{"compound": "LuTi3H8", "space_group": "Pm-3m", "method": "PET-OMAD-S (machine-learned potential)", "Hill shear modulus [GPa]": 35.46, "E_VRH [GPa]": 95.09, "highest phonon frequency at q = 0 for the cell used in the calculation [cm^-1]": 1303, "ΔE_mix vs. Fm-3m LuH2 and Fm-3m TiH2 [meV/atom]": 55.83, "ν_H": 0.341, "longitudinal sound velocity v_l (polycrystalline) [km s⁻¹]": 4.991}
{"compound": "mercury zinc sulfide (HgZnS2)", "space_group": "P3m1", "method": "GLLB-SC", "reciprocal of the direction-averaged inverse hole effective mass [m_e]": 0.339}
{"compound": "NiB", "space_group": "Cmcm", "system": "at 3 GPa", "method": "PBEsol", "density of states within about 0.2 eV of the Fermi energy [states/eV per atom]": 0.279, "Fermi-surface average of v_F [10⁵ m/s]": 4.835, "ħω_p (directional average) [eV]": 4.943, "mean ρ_0 × λ over crystal directions [10⁻¹⁶ Ω m²]": 11.02}
{"compound": "wurtzite CSi", "system": "ε_biax = -1.5% in the (10-10) plane", "method": "GFN1-xTB (tight binding)", "volume [Å^3/atom]": 11.1, "measured": "unstrained CSi (P63mc): volume 10.34 Å³/atom (diffraction)"}
{"compound": "Al2AsP", "space_group": "P-4m2", "system": "1:1 superlattice", "method": "PET-OMat-S+D3(BJ) (machine-learned potential)", "volume [Å^3/atom]": 21.5}
{"compound": "gallium indium antimonide (GaInSb2)", "space_group": "C222", "method": "PBEsol", "volume [Å^3/atom]": 24.8}
{"compound": "B3 OZn", "system": "pressurized to 2 GPa", "method": "HSE06@PBE", "calculated band gap E_g [eV]": 2.48, "measured": "OZn (zinc blende, F-43m) at ambient pressure: band gap 3.27 eV"}
{"compound": "rutile IrO2", "method": "PBEsol+SOC", "density of states within about 0.2 eV of the Fermi energy [states/eV per atom]": 0.453}
{"compound": "intermetallic Ni2Ga3", "space_group": "P-3m1", "system": "ε_biax = -1% in the (0001) plane", "method": "r²SCAN", "density of states within about 0.2 eV of the Fermi energy [states/eV per atom]": 0.252, "ħω_p (directional average) [eV]": 5.552, "free-carrier plasma energy in the ab plane [eV]": 5.980, "Drude ħω_p (c-axis component) [eV]": 4.579, "mean ρ_0 × λ over crystal directions [10⁻¹⁶ Ω m²]": 13.35, "resistivity–mean free path product in the basal plane [10⁻¹⁶ Ω m²]": 11.65}
{"compound": "tetragonal C2La", "system": "pressurized to 4 GPa", "method": "PBEsol", "remark": "without LO-TO splitting", "highest Γ-point phonon frequency [cm^-1]": 1665}
{"compound": "YGaN2", "space_group": "P-4m2", "system": "+0.75% biaxial strain in the (110) plane", "method": "PBEsol", "lattice parameter a [Å]": 3.453, "cell length c [Å]": 4.869, "density ρ [g/cc]": 5.340, "average nearest-neighbor distance ⟨d_NN⟩ [Å]": 2.068, "shortest bond length from Ga to its first coordination sphere [Å]": 2.018, "longest Ga–neighbour distance in the first coordination sphere [Å]": 2.018}
{"compound": "marcasite-type As2Ru", "method": "PBEsol", "volume [Å^3/atom]": 16.6, "measured": "volume 16.61 Å³/atom (diffraction)"}